First-principles data

LaTi2SbO6 (space group #8), at 16 GPa; GGA-PBEsol; near-Fermi-level density of states (DOS, window half-width ≈ 0.2 eV): 0.142 states/eV per atom
B2 MgAg (space group #221), at 8 GPa; GGA-PBE; near-Fermi-level density of states (DOS, window half-width ≈ 0.2 eV): 0.258 states/eV per atom; avg. Fermi velocity vF: 13.49 10⁵ m/s
Laves phase RbBi2; GGA-PBE (remark: doubtful: the k-mesh, or the interpolation on it, may be too coarse); near-Fermi-level density of states (DOS, window half-width ≈ 0.2 eV): 0.664 states/eV per atom
Hf2RuNi (space group #123), -1% biaxial strain in the (001) plane; GGA-PBEsol (remark: doubtful: the k-mesh, or the interpolation on it, may be too coarse); near-Fermi-level density of states (DOS, window half-width ≈ 0.2 eV): 0.699 states/eV per atom
NbWS4 (space group #8), -2.4% biaxial strain in the (100) plane; PBE+D3(BJ); near-Fermi-level density of states (DOS, window half-width ≈ 0.2 eV): 0.474 states/eV per atom; strain energy per atom: 18.26 meV atom⁻¹; average in-plane stress (tensile positive): -6.902 GPa
FeNi5 (space group P-3m1); GGA-PBE; near-Fermi-level density of states (DOS, window half-width ≈ 0.2 eV): 1.377 states/eV per atom; near-EF spin polarization: -74.49 %; largest single-site spin moment (m_max): 2.548 μB
RhNiAl2 (space group #123), -3.6% biaxial strain in the (001) plane, other dimensions held; GGA-PBEsol; near-Fermi-level density of states (DOS, window half-width ≈ 0.2 eV): 0.355 states/eV per atom; avg. Fermi velocity vF: 5.428 10⁵ m/s; strain energy per atom: 46.45 meV atom⁻¹; average in-plane stress (tensile positive): -17.96 GPa
La2Au2GeIn (space group P3m1), +3% uniaxial strain along [1-100], other dimensions held; r²SCAN; near-Fermi-level density of states (DOS, window half-width ≈ 0.2 eV): 0.566 states/eV per atom; strain energy per atom: 8.331 meV atom⁻¹; axial stress under uniaxial loading (tensile positive): 3.451 GPa
C15 CaAl2; GGA-PBEsol; near-Fermi-level density of states (DOS, window half-width ≈ 0.2 eV): 0.459 states/eV per atom
GeAs2S2Te2 (space group #119); DFT-LDA (remark: doubtful); near-Fermi-level density of states (DOS, window half-width ≈ 0.2 eV): 0.355 states/eV per atom
Y3Sc3FeSb2 (space group Amm2), +2% uniaxial strain along [010]; BLYP; near-Fermi-level density of states (DOS, window half-width ≈ 0.2 eV): 1.132 states/eV per atom
PtNiAl2 (space group #4), +1.6% biaxial strain in the (010) plane, other dimensions held; GGA-PBE (remark: doubtful); near-Fermi-level density of states (DOS, window half-width ≈ 0.2 eV): 0.236 states/eV per atom
HfTaC2 (space group #123), on the lattice of VTaC2; GGA-PBE; near-Fermi-level density of states (DOS, window half-width ≈ 0.2 eV): 0.243 states/eV per atom; avg. Fermi velocity vF: 8.379 10⁵ m/s
Co4HfNbSi4 (space group #65), +2.4% biaxial strain in the (010) plane; PBE+SOC; near-Fermi-level density of states (DOS, window half-width ≈ 0.2 eV): 0.637 states/eV per atom
Li2VSe2 (space group #115); WC; near-Fermi-level density of states (DOS, window half-width ≈ 0.2 eV): 0.435 states/eV per atom; near-EF spin polarization: 98.18 %; largest single-site spin moment (m_max): 2.338 μB
B27 FeB; GGA-PBE; near-Fermi-level density of states (DOS, window half-width ≈ 0.2 eV): 0.785 states/eV per atom; near-EF spin polarization: -73.24 %; largest single-site spin moment (m_max): 1.192 μB [observed: ordered moment 1.1 μB (for Fe, 4 K, magnetisation)]